Simulation summary

1. AlGaZnO4 (space group #82): SevenNet-0 (machine-learned potential) average volume per atom 13.0 Å3/atom
2. ZrTi (space group P-3m1), 2 + 2 superlattice: vdW-DF-C09 electronic density of states near the Fermi level (within about 0.4 eV) 1.267 states/eV per atom
3. GeRu2O6 (space group #162): DFT (r2SCAN) electronic density of states near the Fermi level (within about 0.2 eV) 0.421 states/eV per atom, spin polarization around the Fermi energy 72.60 %, highest spin magnetic moment among all atomic sites 0.775 μ_B
4. RuSc2PbO6 (space group #146), -1% biaxial strain in the (0001) plane: PBEsol+DMFT largest local d moment surviving at long times in the paramagnet 1.714 μ_B, largest unscreened (instantaneous) d-shell local moment 2.065 μ_B
5. Zr4S5Te3 (space group P3m1): PET-OMat-S (machine-learned potential) (remark: doubtful: it includes the strain energy of another functional's geometry) ΔE_f -1.28 eV per atom
6. FeBa2O3 (space group #71): hybrid DFT (HSE06) highest spin magnetic moment among all atomic sites 3.557 μ_B
7. YInOSe2 (space group P4/nmm): mTASK electron effective mass 2.10 mₑ
8. ordered Cd0.5Mg0.5Se0.25Te0.75 (space group #160): DFT-PBEsol ΔE_f -0.67 eV per atom
9. ZnCu2Ti (space group #216): WC average volume per atom 12.9 Å3/atom
10. Al5GaP6 (space group #115): evGW@r2SCAN computed electronic band gap 2.50 eV
11. ordered ZnSi0.75Ge0.25N2 (space group #1): DFT-PBEsol average volume per atom 10.5 Å3/atom
12. Ga2MgSiN4 (space group #121), at 6 GPa: GW (G₀W₀@r2SCAN) computed direct band gap 5.058 eV
13. CrWMo2Pt8 (space group I4/mmm): MACE-MPA-0 (machine-learned potential) bulk elastic modulus 247 GPa
14. VFe (space group #221), -2% biaxial strain in the (001) plane: DFT (LDA) net spin moment 0.31 Bohr magnetons per atom; vs measured: unstrained VFe (Pm-3m): net moment = 0.41 μB/atom (roughly)
15. Ta4CN3 (space group #35): WC (remark: doubtful: it includes the strain energy of another functional's geometry) ΔE_f -1.28 eV per atom
16. CuAu3La2 (space group #25): DFT-PBEsol electronic density of states near the Fermi level (within about 0.2 eV) 0.713 states/eV per atom, modulus of rigidity (Hill average) 18.99 GPa, isotropic Young's modulus in the Voigt–Reuss–Hill (VRH) scheme 53.10 GPa, ħω_p (directional average) 4.691 eV, orientation-averaged ρλ product 12.73 10⁻¹⁶ Ω m², ν_H 0.398